crystal & symmetry & system & functional & remark & result & experimental value \\
\hline
RhAgP2O8 & C2/m & neutral O vacancy (site 2 of 3), 36-atom cell, from the pure elements & MACE-MPA-0 (machine-learned potential) & - & ΔE_f 2.66 eV & - \\
SnGeSi10 & Pmm2 & As substituting for Si (site 7 of 10), 1 in 20 & LDA & doubtful: it includes the strain energy of another functional's geometry & substitution energy 0.38 eV & - \\
ZnCuCr4Se8 & F-43m & - & HSE06 & - & maximum local spin moment 3.117 Bohr magnetons & Cu0.5Zn0.5Cr2Se4 (alloy, Fd-3m): ordered moment = 2.49 μB (for Cr, low-temperature neutron diffraction) \\
NiAg2Al4 & I4mm & (100) surface, 4.3 Å film & HSE06 & - & DOS near E_F (about ±0.2 eV) 0.312 states/eV per atom & - \\
BaMg2Sn2 (100) surface & P4/nmm & 9.7 Å thick layer & HSE06 & - & calculated E_gap 0.00 eV & - \\
Hf2CrRh & P4/mmm & - & PBEsol & - & formation energy per atom -0.41 eV atom⁻¹ & - \\
Ru5Pt7 & Cm & - & HISS & - & DOS near E_F (about ±0.4 eV) 0.659 states/eV per atom & - \\
Sc2InAlN4 & Cmmm & calcium at the scandium position, sublattice concentration 1/8 & revTPSS & doubtful: it includes the strain energy of another functional's geometry & substitution energy 3.53 eV & - \\
Ru3CuAl4 & Pmmm & neutral vacant copper site, periodic cell with 32 atoms & optPBE-vdW & - & DOS near E_F (about ±0.4 eV) 0.363 states/eV per atom & - \\
MgHf3N & Cmcm & arsenic at the nitrogen position, x_As = 25% & r²SCAN & - & unit-cell parameter a 3.404 Å; lattice parameter b 11.75 Å; c lattice constant 9.410 Å; average nearest-neighbor distance at the 6-coordinate dopant site 2.542 Å; per-atom volume change ΔV/V_0 6.042 % & - \\
Pd7Ag5 & Pmm2 & lithium at the palladium position (site 1 of 5), sublattice concentration 1/21 & r²SCAN & - & DOS near E_F (about ±0.4 eV) 0.669 states/eV per atom & - \\
ScNbSi & I4/mmm & neutral vacant silicon site, periodic cell with 30 atoms & r²SCAN & - & mean radial displacement of the defect's first coordination shell (positive outward) 0.057 Å; maximum displacement of a host atom from its unrelaxed position 0.108 Å & - \\
V6AuSi & Pm-3 & neutral Au-on-V antisite, 32-atom cell & r²SCAN+D3(BJ) & doubtful & DOS near E_F (about ±0.4 eV) 1.008 states/eV per atom; spin polarization near the Fermi level -2.08 %; total spin magnetic moment of the cell 6.149 Bohr magnetons; maximum local spin moment 0.804 Bohr magnetons & - \\
RuNiCu2 (11-20) surface & R3m & 6.4 Å thick layer & HSE03 & doubtful: the cells may be in different spin or electronic states, so their differences needn't come from the stated change & DOS near E_F (about ±0.2 eV) 0.343 states/eV per atom & - \\
LaAu2ZnAl2 (11-20) surface & P-3m1 & 4.4 Å thick layer & r²SCAN & - & electron work function 4.19 eV & - \\
Hf3Zn3N & Fd-3m & platinum at the zinc position (6-fold site), sublattice concentration 1/12 & HSE06 & - & substitution energy -1.94 eV & - \\